Simulation summary

Crystal & Space group & Case & Method & Average volume per atom [Å^3/atom] & experiment \\
\hline
EuPd2AuP & P4/nmm & - & r²SCAN & 19 & - \\
Mg$_{2}$OsIr$_{3}$ & P6$_{3}$/mmc, No. 194 & no spin & r²SCAN & 16 & - \\
SrFeO2F & Imma & - & r²SCAN & 12 & - \\
AgInBr$_{2}$ & Cmcm, No. 63 & - & HSEsol & 31 & - \\
PSCl$_{3}$ & R3m, No. 160 & - & r²SCAN+D4 & 30 & - \\
NaLaNiWO$_{6}$ & P2$_{1}$/m, No. 11 & - & r²SCAN+U & 12 & - \\
Ti$_{2}$Xe$_{3}$F$_{14}$ & P$\bar{1}$, No. 2 & - & r²SCAN+D4 & 20 & - \\
magnesium bichromate & P4$_{2}$/m, No. 84 & - & GGA-PBE & 32 & - \\
B2 PdCu & Pm$\bar{3}$m, No. 221 & - & GGA-PBE & 14 & volume 13.34 Å³/atom (diffraction) \\
Cs2TlTaS4 & Cmc21 & - & r²SCAN & 35 & - \\
CaNb2N2 & P-3m1 & - & r²SCAN & 14 & - \\
MnOs & Pm-3m & - & r²SCAN & 13 & - \\
ScNiSi & P63mc & - & r²SCAN & 15 & ScNiSi (Pnma): volume 14.81 Å³/atom (diffraction) \\
monoclinic ReO2 & P21/c & - & GGA-PBE & 11 & ReO2 (Pbcn): volume 10.41 Å³/atom (diffraction) \\
tetrapotassium diphosphate & P6$_{3}$/mmc, No. 194 & - & r²SCAN & 17 & - \\
tetragonal ytterbium dicarbide & - & - & r²SCAN & 14 & - \\
Li5Au2Ge2 & P-3m1 & - & r²SCAN & 15 & - \\
GdGaF$_{6}$ & Fm$\bar{3}$m, No. 225 & - & r²SCAN & 17 & - \\
LiMnRhAs & F-43m & - & r²SCAN & 14 & - \\
Si$_{4}$BC$_{4}$S & P$\bar{3}$m1, No. 164 & - & r²SCAN+rVV10 & 11 & - \\
Na$_{2}$Sn$_{3}$ & P2$_{1}$/m, No. 11 & - & r²SCAN & 32 & - \\
Sr$_{3}$MoO$_{6}$ & P$\bar{1}$, No. 2 & - & r²SCAN & 15 & - \\
BaPaOF$_{5}$ & C2, No. 5 & - & r²SCAN & 15 & - \\
HfTc₂Sb & Fm-3m & - & r²SCAN+rVV10 & 17 & - \\
trichlorine nitride & Cmc2$_{1}$, No. 36 & - & HSE06+D3 & 25 & - \\
Tl2CoVCl6 & Pc & - & r²SCAN+U+rVV10 & 24 & - \\
Li3CoMn2O6 & C2 & - & r²SCAN+U & 9 & - \\
SrFe$_{2}$Si$_{2}$ & I4/mmm, No. 139 & - & GGA-PBEsol & 16 & - \\
Mn$_{7}$O$_{12}$ & Im$\bar{3}$, No. 204 & - & r²SCAN+U & 10 & - \\
Rb$_{3}$Eu$_{2}$H$_{7}$ & I4/mmm, No. 139 & - & GGA-PBE & 23 & - \\
Bi$_{2}$AuO$_{2}$I$_{3}$ & Cmme, No. 67 & - & r²SCAN+rVV10 & 26 & - \\
Pb$_{2}$Fe$_{3}$O$_{8}$ & C2/m, No. 12 & - & r²SCAN & 12 & - \\